Computed values

formula  space group  system  functional  remark  result  experiment
Al2Ti  Fm-3m  -  PET-OMat-S (machine-learned potential)  -  lowest optical phonon at the zone centre (negative if imaginary) 238.7 cm⁻¹  -
Cr$_{2}$TeO$_{6}$  P4$_{2}$/mnm, no. 136  biaxial ε$_{∥}$ = -0.75%, (001) plane  LDA+U  not the ground state  net moment 0.7 μB per atom  -
YLaAl2O6  P-3m1  -  PBEsol  -  energy of formation -3.3 eV per atom  -
Ga$_{2}$InP$_{2}$As  Imm2, no. 44  +1.2% uniaxial strain parallel to [100]  PBE  -  energy relative to the unstrained cell 1.075 meV/atom; uniaxial stress, positive in tension 1.200 GPa  -
AlIn$_{4}$Sb$_{5}$  R3m, no. 160  -  PET-MAD-S 1.6+D3(BJ) (machine-learned potential)  -  lowest optical phonon at the zone centre (negative if imaginary) 26.94 cm⁻¹  -
zinc hafnium tin oxide Zn4HfSnO8  P2/m  in the Cd4HfSnO8 lattice  PBE0@PBE  -  theoretical band gap 3.6 eV  -
Zn2Ge2AsP3  C2  at 4.5 GPa  HSE06@PBE  -  theoretical smallest direct gap 1.868 eV  -
CrZrN$_{2}$  P4/mmm, no. 123  biaxial ε$_{∥}$ = +0.75%, (001) plane  LDA  -  net moment 0.7 μB per atom  -
Ru$_{2}$Co$_{2}$SiGe  P$\bar{6}$m2, no. 187  external pressure of 4 GPa  PBE  doubtful  net moment 0.1 μB per atom  -
Te  C2/m  -  r²SCAN  -  volume 33 Å³ per atom  Te (P3221): volume = 33.77 Å³/atom (diffraction)
Cr$_{2}$F$_{3}$Cl$_{3}$  -  nanosheet, uniaxially strained in-plane by +1.6%, normal to a shortest lattice vector  MACE-MPA-0 (machine-learned potential)  -  energy relative to the unstrained cell 1.221 meV/atom; uniaxial stress, positive in tension 0.668 N/m  -
Sn$_{3}$TiS$_{8}$  R$\bar{3}$m, no. 166  -  WC  doubtful: it includes the strain energy of another functional's geometry  energy of formation -0.7 eV per atom  -
monoclinic NbAlO$_{4}$  -  biaxial ε$_{∥}$ = +4.5%, (100) plane  PBE  -  longest distance from Al to its first shell of neighbours 2.048 Å; strain normal to the (100) plane -3.365 %  -
MnS  P63/mmc  -3.6% uniaxial strain along [0001]  r²SCAN  -  net moment 0.0 μB per atom  -
Au$_{4}$BeSe$_{6}$  R$\bar{3}$m, no. 166  -  PBE  -  volume 27 Å³ per atom  -
PtCo$_{3}$Fe$_{2}$  Cmmm, no. 65  biaxial ε$_{∥}$ = -2%, (001) plane  PBE  -  longest distance from Co to its first shell of neighbours 2.961 Å; strain normal to the (001) plane 3.824 %  -